Crystal, Space group, Case, Functional, Remark, Result, experiment
Co5PtZrGe6, "Cmm2, orthorhombic", -, DFT (PBE), doubtful: it includes the strain energy of another functional's geometry, E_f -0.30 eV/atom, -
MoWN2, "Cc, monoclinic", -2% equibiaxial strain in (001), r2SCAN meta-GGA, -, d_max from N to its first coordination shell 2.234 Å; (001) out-of-plane strain 1.445 %, -
SnPbAs2, "R3m, rhombohedral", -, PBE+D3(BJ), doubtful: the gap is so narrow that the bands may be crossed or inverted, computed band gap 0.14 eV, -
ZnCdS2, "P3m1, trigonal", -, vdW-DF-cx, -, elastic modulus C33 123.7 GPa; elastic modulus C44 19.97 GPa, -
MoTiSi2, "Pmm2, orthorhombic", +1.5% equibiaxial strain in (001), r2SCAN meta-GGA, -, average DOS within approximately ±0.2 eV of the Fermi level 0.401 states/eV per atom; average Fermi velocity 5.872 10⁵ m/s; ΔE vs. the undeformed cell 6.204 meV atom⁻¹; average in-plane stress (tensile positive) 4.768 GPa, -
tetragonal MnCaO3, -, -, RPBE, doubtful: it includes the strain energy of another functional's geometry, E_f -2.23 eV/atom, MnCaO3 (Pnma): formation enthalpy -1238 kJ/mol (powder)
CdTe, -, -, rSCAN, -, m_e* 0.09 mₑ, "electron mass 0.096 m_e (298 K, density-of-states)"
LiCsO, "P63/mmc, hexagonal", -, DFT (PBEsol), -, hole eff. mass (directional harmonic avg.) 0.766 mₑ, -
Al5AgSe8, "F-43m, cubic", -, DFT (PBE), -, cell volume per atom 22.5 Å^3/atom, -
Bi2Ni2S3Se3, "R3, rhombohedral", -, optB88-vdW, -, average DOS within approximately ±0.2 eV of the Fermi level 0.684 states/eV per atom, -
AlGa3In3P7, "R3m, rhombohedral", -, PET-MAD-S 1.6+D3(BJ) (machine-learned potential), -, bulk elastic modulus 74 GPa, -
Ba2TiSi2O8, P4bm, +4.5% biaxial strain in the (001) plane, MACE-MPA-0 (machine-learned potential), -, cell volume per atom 16.0 Å^3/atom, unstrained Ba2TiSi2O8 (P4bm): volume 14.54 Å³/atom (diffraction)
InS, "P63/mmc, hexagonal", -, r2SCAN meta-GGA, doubtful, average Fermi velocity 7.395 10⁵ m/s, -
Nb3HfO8, "I-42m, tetragonal", -, SevenNet-l3i5 (machine-learned potential), without LO-TO splitting, highest Γ-point phonon frequency 625 cm^-1, -
rhombohedral Sb, -, [11-20] axis strained uniaxially by +0.5%, r2SCAN meta-GGA, doubtful, average DOS within approximately ±0.2 eV of the Fermi level 0.055 states/eV per atom, -
AuY, "Pm-3m, cubic", cell parameters taken from YCu, rSCAN, -, average DOS within approximately ±0.2 eV of the Fermi level 0.517 states/eV per atom; average Fermi velocity 6.947 10⁵ m/s, -
Ga5BN4As2, "P3m1, trigonal", -, r2SCAN meta-GGA, -, lattice constant a 3.335 Å; unit-cell edge length c 16.80 Å; D_calc 5.800 g cm⁻³; average nearest-neighbor distance 1.943 Å, -
VTaSe5, "Pm, monoclinic", -, r2SCAN meta-GGA, doubtful: it includes the strain energy of another functional's geometry, E_f -0.54 eV/atom, -
Ba2NiWO6, Fm-3m, -, DFT (PBEsol), -, isotropic Poisson ratio (VRH) 0.283; longitudinal wave velocity of the polycrystalline aggregate 5.589 km s⁻¹; transverse acoustic velocity v_T in polycrystalline form 3.075 km s⁻¹; Debye temperature derived from elastic moduli 435.7 K, -
NiCo3Ir2, "C2/m, monoclinic", [001] axis strained uniaxially by +2.4%, SevenNet-0 (machine-learned potential), -, cell volume per atom 12.2 Å^3/atom, -
NbP, "I41md, tetragonal", "ε_biax = -3% in the (110) plane, all other strains zero", DFT (PBEsol), -, average nearest-neighbor distance 2.444 Å; shortest bond length from Nb to its first coordination sphere 2.444 Å; d_max from Nb to its first coordination shell 2.510 Å, -
NiPd2CoGe4, "Pm, monoclinic", under an applied pressure of 6 GPa, DFT (PBE), -, average DOS within approximately ±0.2 eV of the Fermi level 0.298 states/eV per atom, -
CuS2, "Pnnm, orthorhombic", -, PBE+D3(BJ), -, D_calc 4.434 g cm⁻³; average nearest-neighbor distance 2.155 Å; lattice constant a 4.669 Å; length of lattice vector b 5.775 Å; unit-cell edge length c 3.546 Å; minimum pair distance r_min around Cu sites 2.417 Å, "CuS2 (pyrite type, Pa-3): density 4.24 g/cm³"
CdBrI, P-4m2, -, DFT-LDA, -, cell volume per atom 33.7 Å^3/atom, -
Sn3TiO8, "C222, orthorhombic", -, r2SCAN meta-GGA, doubtful: it includes the strain energy of another functional's geometry, E_f -2.21 eV/atom, -
WSnO5, "Pm, monoclinic", -, PET-OMAD-S+D3(BJ) (machine-learned potential), -, cell volume per atom 13.3 Å^3/atom, -
Ga5InN6, "P3m1, trigonal", -, DFT (PBE), -, computed band gap 0.69 eV, -
CuPt-ordered AlGaAs2, -, -, GW (G0W0 from PBEsol), -, computed band gap 1.84 eV, -
Nb3Ta3CN5, "Cm, monoclinic", +0.8% equibiaxial strain in (001), DFT (PBE), -, average DOS within approximately ±0.4 eV of the Fermi level 0.275 states/eV per atom, -
NiRuGe2, "P4/mmm, tetragonal", -, DFT (PBE), -, E_f -0.11 eV/atom, -
Zn2MgO3, "P-3m1, trigonal", under an applied pressure of 6 GPa, DFT (PBE), -, computed E_g^dir 1.889 eV, "Zn2MgO3 (alloy, P63mc): band gap 3.99 eV (film, optical transmission)"
Mo2SrBaO6, "P4/mmm, tetragonal", -, PET-OMat-S (machine-learned potential), -, bulk elastic modulus 151 GPa, -